Calculated properties

YLaH4 (P4/mmm, No. 123), 1 + 1 superlattice by r²SCAN -> resistivity times mean free path, ρλ (along c) 17.91 10⁻¹⁶ Ω m²
W4Se3STe4 (Cm, No. 8) by PET-OMAD-S+D3(BJ) (machine-learned potential) -> shear modulus (Hill average) 43.27 GPa, Young's modulus (Hill average) 106.7 GPa, highest zone-centre vibration of the computed cell 368.8 cm⁻¹, energy of mixing from WSeTe and WSTe in the Pm structure 2.496 meV/atom, Poisson's ratio (Hill average) 0.233
ZnCaSSe (Pmm2, No. 25) by PET-OMat-S (machine-learned potential) -> lowest optical phonon at the zone centre (negative if imaginary) 62.17 cm⁻¹
Fe2As2O7 (C2/m, No. 12) by PBEsol+DMFT -> calculated band gap 1.19 eV
ordered PbGe0.5Sn0.5 (Pmm2, No. 25) by r²SCAN -> volume 35.3 Å³ per atom
ZrNbO4F (P2221) by TM (remark: doubtful) -> mean electron effective mass 1.74 electron masses
Ga3AgP2Se2 (P-4m2, No. 115) by PBEsol (remark: without LO-TO splitting) -> highest zone-center phonon frequency 363 cm⁻¹
ZnRh2Si2 (P4/mbm, No. 127) by SevenNet-0 (machine-learned potential) -> lowest optical phonon at the zone centre (negative if imaginary) 13.65 cm⁻¹
V2GaC (P63/mmc), +2.4% uniaxial strain along [11-20] by HSE06 -> density of states within about 0.2 eV of the Fermi level 0.422 states/eV per atom, energy relative to the unstrained cell 6.774 meV/atom, uniaxial stress, positive in tension 7.444 GPa
Ca4MgZnP2As2 (Cm) by HSE06 (remark: doubtful: it includes the strain energy of another functional's geometry) -> energy of mixing from Ca2MgPAs and Ca2ZnPAs in the Cmc21 structure 2.937 meV/atom
ordered Sn0.25Ge0.75S (Pm, No. 6) by r2SCAN+rVV10 -> calculated band gap 1.23 eV [experiment: Sn0.25Ge0.75S (Pnma): band gap 1.4 eV (nanostructure, diffuse reflectance)]
InAgCsFrCl6 (F-43m, No. 216) by r²SCAN -> volume 29.4 Å³ per atom
ordered Ga0.5Al0.5N (Pmmn, No. 59), -3% biaxial strain in the (100) plane by LDA -> calculated band gap 2.06 eV
Co2RuNb (P4/mmm, No. 123) by LDA -> density of states within about 0.2 eV of the Fermi level 1.020 states/eV per atom, mean Fermi velocity 3.392 10⁵ m/s
Ni2Sc3Hf (Fmm2, No. 42) by PBEsol+DMFT -> calculated band gap 0.00 eV
Y2Si2S7 (C2/m) by PBEsol -> hole mass (harmonic mean over directions) 0.783 m_e, shear modulus (Hill average) 21.81 GPa, Young's modulus (Hill average) 57.22 GPa, Poisson's ratio (Hill average) 0.312, longitudinal speed of sound in a polycrystal 5.229 km/s
Ag2CdGeO4 (I-4) by PBEsol -> volume 14.8 Å³ per atom
Fe3Ge (Fm-3m), +3% biaxial strain in the (110) plane by PBEsol (remark: without LO-TO splitting) -> highest zone-center phonon frequency 272 cm⁻¹
CaLaSe2 (P4/mmm) by MACE-MPA-0 (machine-learned potential) -> volume 27.5 Å³ per atom
CaCu2GeS2Te2 (Fmm2, No. 42) by r²SCAN (remark: doubtful) -> hole mass (harmonic mean over directions) 0.516 m_e
zinc-blende ScN (F-43m, No. 216) by r²SCAN -> volume 14.5 Å³ per atom [experiment: ScN (Fm-3m): volume 11.46 Å³/atom (diffraction)]
SnHfPd6 (Fm-3m, No. 225) by TM -> volume 15.6 Å³ per atom
Al2B3N5 (Imm2, No. 44), at 3 GPa by r²SCAN -> lowest optical phonon at the zone centre (negative if imaginary) 255.5 cm⁻¹, mean lattice thermal conductivity at 300 K 104.2 W/(m K), mean lattice thermal conductivity at 300 K with a single isotope of each element 108.5 W/(m K)
PbHg3S3Te (Pmn2_1, No. 31) by HSE06 -> calculated smallest direct gap 1.435 eV, hole mass (harmonic mean over directions) 0.592 m_e